First-principles data

Compound, Symmetry, System, Theory, Result, measured
NiAl5, C2/m, "(100) surface, 13.3 Å film", r²SCAN, density of electronic states g(E) within roughly 0.2 eV on either side of the Fermi level 0.432 states/eV per atom, -
Cd₂ZnSeTe₂(112̄0), "P3m1, No. 156", film thickness 4.4 Å, GGA-PBEsol, EA 3.48 eV, -
HgB2CSi, Pmn21, -, GGA-PBEsol, a-axis length 2.906 Å; cell parameter along the b axis 11.75 Å; c-axis length 3.942 Å; mass per unit volume 6.469 g/cm^3; average nearest-neighbor distance 1.891 Å; average distance between Hg and its 2 nearest neighbours 2.181 Å, -
rhombohedral gallium fluoride(101̄0), -, film thickness 4.3 Å, GGA-PBEsol, IP 9.92 eV, -
indium monoselenide, "R3m, No. 160", "2D sheet, 3-layer", DFT-LDA, EA 5.05 eV, "InSe (layered, R3m): electron affinity 4.45 eV (few layers)"
TiTaSi₄, "C2, No. 5", "W_Ta center, 1 in every 5 substituted", GGA-PBEsol, density of electronic states g(E) within roughly 0.4 eV on either side of the Fermi level 0.423 states/eV per atom, -
MoReS₂Te₂(1 1 0), "Imm2, No. 44", film thickness 10.0 Å, GGA-PBEsol, γ_surf 0.59 J/m², -
BeZnO₂, "I4̄2d, No. 122", "Au_Zn center, 1 in every 10 substituted", GGA-PBE, substitution energy 4.65 eV, -
VCo2Sn, Fm-3m, "(110) surface, 4.3 Å film", MACE-MPA-0 (machine-learned potential), γ_surf 1.29 J/m², -
half-Heusler LiAlGe, -, "As_Ge center, 1 in every 16 substituted", PBEsol+D3(BJ), density of electronic states g(E) within roughly 0.4 eV on either side of the Fermi level 0.094 states/eV per atom, -
B6P, R-3m, -, r²SCAN, a-axis length 5.978 Å; c-axis length 11.83 Å; mass per unit volume 2.608 g/cm^3; average nearest-neighbor distance 1.765 Å; minimum nearest-neighbour distance 1.735 Å, "a = 5.984, c = 11.85 Å (rhombohedral), density 2.6 g/cm³ (rhombohedral)"
Cd₂HgS₂Se(112̄0), "P3m1, No. 156", film thickness 6.4 Å, RPBE, IP 5.47 eV, -